DFT results

Calculations on a (111) slab of Ta2Si (I4/mcm) with DFT-r2SCAN yield a vacuum work function of 4.12 eV.

Calculations on ZrTiPd (Amm2) with DFT-r2SCAN yield an elongation of the Wulff shape of 1.04, an equilibrium crystal shape (ECS) flatness of 1.01, a fraction of the Wulff shape covered by the predominant {hkl} family of 18.6 %, a Wulff-averaged surface energy of 1.81 J m⁻², a 5 nm particle formation energy of -0.170 eV per atom and an equilibrium crystal shape (ECS) sphericity Ψ of 0.97.

Calculations on Na3MoCl6 (P-31c) with r²SCAN+U+rVV10 yield an average volume per atom of 24.4 Å³/atom. Experimentally, it has a volume of 25.05 Å³/atom (293 K, diffraction).

With DFT-r2SCAN, we obtain for a (103) slab of ScHf4N5 (Immm) a surface energy per unit area of 2.06 J m⁻².

With r²SCAN+U, we obtain for Na2Ni3O5 (C2/m) a shear modulus G of 86 GPa and an E-modulus of 215 GPa.

Calculations on ZnC2O4 (P2_1/c) with r²SCAN+rVV10 yield a bulk modulus B of 63 GPa.

With DFT-r2SCAN, we obtain for a (11-1) slab of double perovskite Ca2ScTaO6 a surface energy per unit area of 1.39 J m⁻².

Calculations on a (116) slab of HfIr2 (I4_1/amd) with DFT-r2SCAN yield a r²SCAN adsorption energy of F of -2.092 eV.